Calculated properties

B11 TiAg, uniaxial [110] strain of +0.8% by DFT-r2SCAN (remark: without LO-TO splitting) -> highest Γ-point phonon frequency 301 1/cm
1T-vanadium diselenide, under biaxial strain of -1.6% in the (0001) plane by r²SCAN+D3(BJ) -> D(E) averaged from about 0.2 eV below to about 0.2 eV above E_F 0.526 states/eV per atom, mean magnitude of the group velocity on the Fermi surface 1.908 10⁵ m/s, spin polarization ratio near the Fermi energy 74.60 %, largest on-site spin moment 1.266 μ_B, E(ε) − E(0) 4.670 meV/atom, mean biaxial stress (tension positive) -2.308 GPa
TiMo2Si6 (space group C222) by r²SCAN+SOC -> cell volume per atom 14 Å^3/atom
Sr2Al2Si2P5N (space group P1) by vdW-DF3-opt1 (remark: doubtful) -> reciprocal of the direction-averaged inverse hole effective mass 0.606 m_e
Hf4AgCu (space group P4/mmm) by DFT-HSE06 (remark: without LO-TO splitting) -> highest Γ-point phonon frequency 164 1/cm
pyrite-type SiN2 by DD-r²SCANH -> theoretical VBM–CBM gap 7.4 eV
Sr2Al3Ge (space group R-3m) by DFT-PBEsol -> cell volume per atom 22 Å^3/atom
In2SSe2 (space group Cc) by PET-OMAD-S+D3(BJ) (machine-learned potential) -> arithmetic mean of the Voigt and Reuss shear moduli 15.76 GPa, polycrystalline Young's modulus (Hill) 40.55 GPa, Poisson's ratio ν_H in the Hill approximation 0.286, v_L (polycrystal) 3.142 km s⁻¹, isotropic aggregate V_S 1.720 km s⁻¹, Debye temperature Θ_D from the average sound velocity 192.3 K
SnBiF5 (space group C2/c) by DFT-r2SCAN -> frequency of the lowest Γ-point optical mode (negative values denote imaginary frequencies) -85.11 1/cm, ⟨ε_∞⟩ 2.902, long-wavelength index of refraction (isotropic average) 1.704
HfTiMnCo (space group P4mm) by DFT-PBEsol -> frequency of the lowest Γ-point optical mode (negative values denote imaginary frequencies) 106.6 1/cm
2H-tungsten diselenide (space group P6_3/mmc), shear strain of +2.4% between the [11-20] and [1-100] directions by HSE06+D3 -> theoretical VBM–CBM gap 1.5 eV; vs experimental value: unstrained WSe2 (2H, P63/mmc): band gap 1.3 eV (time-resolved ARPES)
HfMoSi (space group Ima2) by DFT (LDA) -> D(E) averaged from about 0.2 eV below to about 0.2 eV above E_F 0.576 states/eV per atom
Sn3Ge5 (space group P-4m2), +1.5% biaxial strain in the (110) plane by GFN1-xTB (tight binding) -> frequency of the lowest Γ-point optical mode (negative values denote imaginary frequencies) 32.22 1/cm
Tl2BaSn2Te4 (space group C2/m) by r²SCAN+rVV10 -> theoretical direct gap E_g,dir 0.935 eV
SrGaP (space group P3m1) by DFT-r2SCAN -> cell volume per atom 24 Å^3/atom
MgZn3S2Se2 (space group R3m) by MACE-MPA-0 (machine-learned potential) -> frequency of the lowest Γ-point optical mode (negative values denote imaginary frequencies) -63.54 1/cm